AgLuS2 (I41md, No. 109)
functional: r²SCAN, of the electrons alone, at long wavelengths
birefringence Δn: 0.133
index of refraction: 2.660

beta-Al2O5Ti
functional: r²SCAN with independent particles and HSE06's gap
ε∞ (IPA): 3.66
V-number: 33.9
spread of the absorption onset energy E_onset between polarisations: 0.27 eV
absorption coefficient at 589 nm: 0.00 per μm

ClSbTe (Pmn21, No. 31)
functional: r²SCAN+rVV10
volume: 32.1 Å³/atom

SeSnTh (P4/nmm, No. 129)
functional: phonons alone in PBEsol, at 300 K
electron mean free path λ (300 K): 17.4 nm

Li3MnCuAs2 (Pnma)
functional: r²SCAN
net magnetic moment μ: 0.00 μB per atom

α-Cl2Pd, temperature: 600, doping: 21
functional: scattering in proportion to the density of states in r²SCAN with spin-orbit coupling
thermopower at 600 K for electron doping of 10²¹ cm⁻³ in the DOS scattering model: -72 μV/K
thermoelectric power for 10²¹ holes/cm³ at 600 K assuming a relaxation time inversely proportional to the density of states: 168 μV/K

η2-AlCu (C2/m, No. 12)
functional: r²SCAN
volume: 14.2 Å³/atom
measured: volume = 14.03 Å³/atom (diffraction)

Li2PdAu (I4/mmm)
functional: phonons alone in r²SCAN, at 300 K
electron mean free path λ (300 K): 30.9 nm

LaO6SbSn (R3, No. 146)
functional: an optimally tuned hybrid (PBE-based, with a spin-orbit correction)
excess of the minimum direct energy gap over Eg as predicted by the optimally tuned hybrid: 0.15 eV

HgLiO6Ta2 (R-3, No. 148)
functional: HSE
calculated E_gap: 4.15 eV

MgNa2Ni3O8 (C2/m, No. 12)
functional: Boltzmann equation in r²SCAN+U
average lattice thermal conductivity at 300 K (r2SCAN+U): 10.7 W m⁻¹ K⁻¹
proportion of κ_lat due to intermode phonon tunnelling at 300 K (Boltzmann transport, r²SCAN+U): 4 %
lattice thermal conductivity along the least conductive direction at 300 K (BTE, r2SCAN+U): 2.94 W m⁻¹ K⁻¹
lattice thermal conductivity anisotropy κ_max/κ_min at 300 K (r2SCAN+U, BTE): 4.97
mean fractional linewidth ⟨Γ/ω⟩ at T = 300 K from the r2SCAN+U phonon Boltzmann equation: 1.2 %

SrTa2N4 (Cmcm)
functional: r²SCAN
E_form: -1.31 eV/atom

CdMg2 (I4/mmm, No. 139)
functional: GGA-PBEsol
crystal density: 4.17 g/cm3
Fermi-level density of states: 0.36 per eV per atom

CsP5 (Imm2)
functional: r²SCAN
net magnetic moment μ: 0.00 μB per atom

Al5CoZr (P4/mmm, No. 123)
functional: GGA-PBEsol
E_form: -0.50 eV/atom

F3Ga (R-3c, No. 167)
functional: r²SCAN+rVV10
E_form: -2.94 eV/atom
measured: formation enthalpy = -1164 kJ/mol

CdPd3 (I4/mmm, No. 139)
functional: r²SCAN
crystal density: 11.29 g/cm3
decomposition energy (negative if stable): -15 meV atom⁻¹
cohesive energy of the solid: 3.64 eV/atom
Fermi-level density of states: 0.54 per eV per atom

BiSbI2 (C2/m)
functional: r²SCAN+rVV10
mh* along the heaviest direction: 0.95 m_e
energy separation to the next band at the valence band maximum: 0.66 eV
minimum interband spacing to the next-higher band over near-edge electron states: 0.23 eV
smallest separation ΔE_min to the next band for near-edge hole states: 0.53 eV

Na2O4Sr3 (R-3m, No. 166)
functional: the Bethe-Salpeter equation (on r²SCAN's bands)
BSE-calculated electron–hole binding energy of the lowest-lying spin-singlet exciton: 0.608 eV
singlet–triplet energy gap ΔEST: 145.2 meV

CaGa3 (Pm-3m, No. 221)
functional: r²SCAN
flat-surface absorptance averaged over the solar spectrum: 17 %
localized surface plasmon resonance quality factor −ε1/ε2 at 633 nm: 1.54
optical reflectance for 633 nm light: 84 %
daylight transmittance at a film thickness of 10 nm: 17 %

BaIn6 (R-3m, No. 166)
functional: r²SCAN, from the optical spectrum
intraband plasma frequency: 3.97 eV

CsPPdSe4 (I4/mcm, No. 140)
functional: r²SCAN+rVV10
εs: 6.0

Li2SiZn (P63/mmc, No. 194)
functional: r²SCAN
calculated E_gap: 0.00 eV

InLiNbRh (F-43m, No. 216)
functional: HSE
calculated minimum direct band gap: 1.44 eV

AsPdPo (P213, No. 198)
functional: r²SCAN+rVV10
volume: 22.3 Å³/atom

N3ScTi2 (P-3m1, No. 164)
functional: r²SCAN
net magnetic moment μ: 0.00 μB per atom

CaSe2Th (I41/amd, No. 141)
functional: r²SCAN
volume: 26.0 Å³/atom

Cl2HZr2 (C2/m, No. 12)
functional: r²SCAN, from the Fermi surface
⟨ħω_p⟩: 3.08 eV

CMgN2V2 (P-3m1, No. 164)
functional: PBEsol, Reuss's bound at 300 K
Reuss lower bound on the bulk modulus at T = 300 K from GGA-PBEsol: 247.9 GPa

H3NaNi (Pm-3m, No. 221)
functional: r²SCAN
volume: 7.8 Å³/atom

BaPd2InSn (P4/nmm)
functional: r²SCAN
net magnetic moment μ: 0.00 μB per atom

ZrO(OH)2·6H2O (P2/m, No. 10)
functional: r²SCAN+rVV10
remark: without LO-TO splitting
maximum zone-center phonon frequency (no LO-TO splitting): 3797 cm⁻¹